First-principles data

crystal & space group & system & method & remark & result & measured \\
\hline
cubic PrZn & Pm3̄m, cubic & element: H & r²SCAN & 4f levels left out & average binding energy of interstitial H 0.54 eV/atom; volumetric strain ΔV/V0 due to filling with H 13.7 %; number of H atoms inserted per formula unit 3; energy above the convex hull of competing phases when fully loaded with hydrogen 80 meV atom⁻¹ & - \\
Cr2CuH2 & I4/mmm & - & PBEsol & - & formation energy 0.09 eV/atom & - \\
rhombohedral Zr₂TiNb₆Cu & R3̄m, rhombohedral & - & r²SCAN & - & maximum on-site magnetic moment 0.77 μB; magnetic polarization J 0.00 T; spin polarization ratio at the Fermi energy (absolute value) 0.0 %; energy of the lowest non-ferromagnetic order relative to the ferromagnetic state -14 meV per magnetic atom & - \\
orthorhombic ordered Cs₀.₂Na₀.₈Cl & Pmmn, orthorhombic & - & r2SCAN+rVV10 & - & net spin moment 0.00 μB per atom & - \\
NaBiHf2O6 & R3 & - & HSE06 & - & computed Eg 4.34 eV & - \\
AgSO4 & C2/c & - & r²SCAN & - & mass of O₂ liberated in step 1 per unit mass of starting material 3.9 % & - \\
rhombohedral TlAgO₂ & R3̄m, rhombohedral & - & HSE06 & - & computed Eg 0.29 eV & - \\
rhombohedral Na₂GeWO₆ & R3̄, rhombohedral & - & r²SCAN & - & V/N 10.5 Å^3/atom & - \\
tetragonal LuCoGeH & P4/nmm, tetragonal & - & r²SCAN & - & formation energy -0.62 eV/atom & - \\
monoclinic LiCaC₂N & Cm, monoclinic & - & PBEsol & - & V/N 12.2 Å^3/atom & - \\
monoclinic Cu₄NbS₄Cl & P2₁, monoclinic & - & r2SCAN+rVV10 & - & V/N 19.0 Å^3/atom & - \\
orthorhombic vanadium antimonide (VSb) & Cmcm, orthorhombic & - & PBE & - & maximum on-site magnetic moment 1.80 μB; magnetic polarization J 0.00 T; spin polarization ratio at the Fermi energy (absolute value) 0.0 % & - \\
Pb2(BO3)Br & P321 & - & HSE06 & - & V/N 21.2 Å^3/atom & - \\
tetragonal ferric oxychloride (FeOCl) & I4/m, tetragonal & - & r2SCAN+rVV10 & - & V/N 15.6 Å^3/atom & FeOCl (Pmmn): volume = 16.47 Å³/atom (diffraction) \\
orthorhombic indium monosulfide (InS) & Pccn, orthorhombic & - & PBE & - & net spin moment 0.00 μB per atom & - \\
monoclinic AgTiF₆ & C2, monoclinic & - & r2SCAN+U & the magnetic order is undecided & net spin moment 0.12 μB per atom & - \\